[MS-B86bl] LaYNi2Ge4 in Amm2, (110)-oriented surface, 4.4 Å thick: calculated band gap = 0.0 eV
[DFT-HSE06] CrIrNi in P21/m, (010) surface, 8.3 Å film: calculated band gap = 0.0 eV
[HSE06@PBE] GeSiO4 in P-42_1m, (001)-oriented surface, 16.7 Å thick: calculated band gap = 2.9 eV
[HSE12s] YCu2Si2 in Fmmm: calculated band gap = 0.0 eV
[DFT-r2SCAN] LaScZn8Ga4 in C2/m: calculated band gap = 0.0 eV
[DFT-HSE06] Pb3PdO4 in I4/mmm (remark: doubtful): calculated band gap = 0.4 eV
[DFT-PBEsol] Zn4STe2Se in Pm: calculated band gap = 0.5 eV
[DFT-HSE06] Al2BP3, (100)-oriented film, ~7 Å thick, indexed on the ordered crystal's axes, outermost P replaced by As: calculated band gap = 1.4 eV
[HSE12s] Rh2Pt in Pnma, (100)-oriented surface, 10.8 Å thick: calculated band gap = 0.0 eV
[DFT-HSE06] BaAuBiSe3 in P2_1/m: calculated band gap = 1.4 eV
[DFT-r2SCAN] BaAgGa3 in I4mm, (100)-oriented surface, 9.0 Å thick: calculated band gap = 0.0 eV
[DFT-HSE06] Rh2CoSb in I4/mmm, (100)-oriented surface, 3.9 Å thick: calculated band gap = 0.0 eV
[DFT-HSE06] Y3Ge2 in P4/mbm, (100)-oriented surface, 11.3 Å thick: calculated band gap = 0.0 eV
[BEEF-vdW] In4SnTe5 in I4/mmm: calculated band gap = 0.0 eV
[DFT-r2SCAN] Sr2CdPAs in Cmc2_1, (110)-oriented surface, 12.6 Å thick: calculated band gap = 0.9 eV
[DFT-HSE06] Sr4SSe3 in P2/c, (110)-oriented surface, 11.0 Å thick: calculated band gap = 3.4 eV
[HSE12s] Y5HfN6 in C2/m, (010)-oriented surface, 5.1 Å thick: calculated band gap = 0.0 eV
[r2SCAN+SOC] TaVSi in P4/nmm, (100) surface, 12.3 Å film: calculated band gap = 0.0 eV
[DFT-HSE06] Pd5Se in P-1: calculated band gap = 0.0 eV
[DFT-PBEsol] Y6PSe3S2 in C2/m, (010)-oriented surface, 5.9 Å thick: calculated band gap = 0.0 eV
[HISS] SnO (tin monoxide) in Pca2_1: calculated band gap = 2.5 eV [experiment: SnO (P4/nmm): band gap = 0.7 eV (indirect, approximate)]
[DFT-HSE06] V4InC2Sb in P-6m2, (11-20)-oriented surface, 7.7 Å thick: calculated band gap = 0.0 eV
[DFT (LDA)] ScIrGa in Pnma, (100)-oriented surface, 9.5 Å thick: calculated band gap = 0.0 eV
[DFT-HSE06] Sc3Cu in Pnma, (010)-oriented surface, 4.3 Å thick: calculated band gap = 0.0 eV
[DFT-HSE06] VW8Mo4 in R-3m, (10-11)-oriented surface, 11.4 Å thick: calculated band gap = 0.0 eV
[DFT-r2SCAN] Ca5Ag4Zn in P4/mmm, (101)-oriented surface, 10.7 Å thick: calculated band gap = 0.0 eV
[HSE06+D3] Hf2SSe3 in Pmn2_1, two-dimensional (2D) nanosheet, 1L nanosheet: calculated band gap = 1.3 eV [experiment: bulk Hf2SSe3 (alloy, P-3m1): band gap = 1.35 eV (300 K, optical absorption edge)]
[HISS] Pb6Te3Se2S in Pmm2: calculated band gap = 0.9 eV
[HISS] Rb3Mn2Br7 in I4/mmm, (001)-oriented surface, 13.6 Å thick (remark: not the ground state): calculated band gap = 3.9 eV
[DFT-HSE06] BaTb2PdO5 in P4/mbm: calculated band gap = 4.0 eV
[DFT-HSE06] Rb2PdH2 in I4/mmm, (110)-oriented surface, 9.0 Å thick: calculated band gap = 1.9 eV
[DFT-HSE06] Ni3Ga2Al in P-3m1, (10-10)-oriented surface, 10.5 Å thick: calculated band gap = 0.0 eV